DFT results

When Mg$_2$Zn$_5$Se$_7$ (space group R3m) (on the lattice of Mg2Zn5S7) is calculated with HSE06, the computed E$_g$^dir is 3.239 eV.
When Mg$_5$VO$_6$ (space group C2/m) is calculated with HSE06, the computed band gap E$_g$ is 3.1 eV.
We ran DD-RSH-CAM on KPdO6Br (space group P312) and found that its computed band gap E$_g$ is 4.9 eV.
We ran r2SCAN+D3(BJ)-ATM on Na$_4$AuHCl$_2$ (space group P2/m) and found that its electron band mass is 0.30 m₀.
We ran PBEsol on ordered In$_{0.5}$Ga$_{0.5}$As$_{0.25}$Sb$_{0.25}$P$_{0.5}$ (space group Pm) and found that its bulk modulus B is 62 GPa.
We ran PET-OMat-S (machine-learned potential) on V5Ga (space group Cmmm) and found that its V/N is 14 Å³/atom.
When CaMn2Sb2 (space group P21/m) (on the lattice of CaMn2Bi2) is calculated with r2SCAN, the computed band gap E$_g$ is 0.0 eV.
We ran r2SCAN on InN (space group F$\bar{4}$3m) and found that its V/N is 16 Å³/atom. In the lab, InN (P63mc) shows a volume of 15.39 Å³/atom (diffraction).
We ran AM05 on Co$_2$HfSi$_2$ (space group I4/mmm) and found that its V/N is 13 Å³/atom.
When CuAlSnS$_4$ (space group I$\bar{4}$) is calculated with HISS, the computed band gap E$_g$ is 3.1 eV.
When Ta$_2$ZrMoC$_4$ (space group Pmmm) is calculated with HSE06 (remark: doubtful: it includes the strain energy of another functional's geometry), the ΔH$_f$ is -0.6 eV per atom.
When monoclinic Cu2GeS3 (space group Cc) (+1.6% uniaxial strain along [001], other dimensions held) is calculated with PBEsol (remark: without LO-TO splitting), the highest Γ-point phonon frequency is 381 cm⁻¹.
When TiWB2 (space group Amm2) is calculated with HSE06, the computed band gap E$_g$ is 0.0 eV.
We ran HSE06 on TaNb$_2$V$_2$N$_5$ (space group P3m1) and found that its computed band gap E$_g$ is 0.0 eV.
We ran SOGGA on Ca$_3$AlO (space group Pm$\bar{3}$m) (+1% uniaxial strain along [110]) and found that its DOS near E$_F$ (about ±0.2 eV) is 0.696 states/eV per atom.
We ran r2SCAN on TiRhP (space group F$\bar{4}$3m) and found that its ρ$_{calc}$ is 6.422 g cm⁻³, its average nearest-neighbor distance ⟨d$_{NN}$⟩ is 2.480 Å, its cell length a is 5.728 Å and its average of the 4 shortest interatomic distances from the P site is 2.480 Å.
We ran r2SCAN+SOC on BeZn$_2$Te$_3$ (space group P3m1) and found that its V/N is 27 Å³/atom.
When ordered Sn$_{0.5}$Ge$_{0.5}$Se$_{0.5}$Te$_{0.5}$ (space group R3m) (+3% biaxial strain in the (0001) plane) is calculated with HSE06, the computed band gap E$_g$ is 0.7 eV.
We ran r2SCAN on B11 TiAu (space group P4/nmm) and found that its V/N is 17 Å³/atom. As measured, TiAu (Pm-3m) has a volume of 17.23 Å³/atom (diffraction).
We ran r2SCAN on W4TiC5 (space group Amm2) and found that its DOS near E$_F$ (about ±0.2 eV) is 0.522 states/eV per atom.
We ran r2SCAN+SOC on ZrRhPdAg (space group Pmmm) and found that its ΔH$_f$ is -0.6 eV per atom.
We ran r2SCAN on Cd$_2$Zn$_4$SeS$_5$ (space group P1) and found that its electron band mass is 0.17 m₀.
We ran r2SCAN on LaSbS$_2$F$_2$ (space group Pmn2$_1$) (+1.5% biaxial strain in the (001) plane) and found that its elastic strain energy is 2.935 meV/atom and its ⟨σ$_∥$⟩ (tension positive) is 1.567 GPa.
When Y2PtGa3 (space group Cm) is calculated with PBEsol, the bulk modulus B is 100 GPa.
When PdGeS3 (space group C2/m) is calculated with r2SCAN+rVV10, the V/N is 21 Å³/atom.
When NbNiIrPt (space group Pmmm) is calculated with r2SCAN+rVV10, the DOS near E$_F$ (about ±0.2 eV) is 0.355 states/eV per atom and the Fermi-surface average of v$_F$ is 3.692 10⁵ m/s.
When LiHg2BSe4 (space group I-4) (-1.5% biaxial strain in the (001) plane) is calculated with PBE0, the computed band gap E$_g$ is 2.4 eV.
We ran PBEsol on Hf$_2$VC (space group P6$_3$/mmc) and found that its lowest zone-center optical phonon frequency (negative if imaginary) is 32.93 cm⁻¹.
When Mn2C (space group I4/mcm) (on the lattice of Mn2B) is calculated with LDA, the net magnetization is 0.1 μB per atom.
When MgScHf$_2$N (space group P4/mmm) is calculated with r2SCAN, the intrinsic resistivity at 300 K is 25 micro-ohm cm.
We ran PET-OMat-S+D3(BJ) (machine-learned potential) on NaBeBi (space group P6$_3$/mmc) and found that its lowest zone-center optical phonon frequency (negative if imaginary) is 39.51 cm⁻¹, its Tr(κ$_L$)/3 at room temperature is 5.189 W m⁻¹ K⁻¹, its basal-plane (⊥ c) lattice thermal conductivity at room temperature is 7.113 W m⁻¹ K⁻¹, its lattice thermal conductivity in the c direction at room temperature is 1.342 W m⁻¹ K⁻¹ and its mean κ$_{lat}$ of the monoisotopic crystal at room temperature is 5.189 W m⁻¹ K⁻¹.
We ran r2SCAN on Mg$_3$BN$_3$ (space group P4/mmm) (-2.4% uniaxial strain along [110]) and found that its elastic strain energy is 3.236 meV/atom and its σ (uniaxial, tension positive) is -4.068 GPa.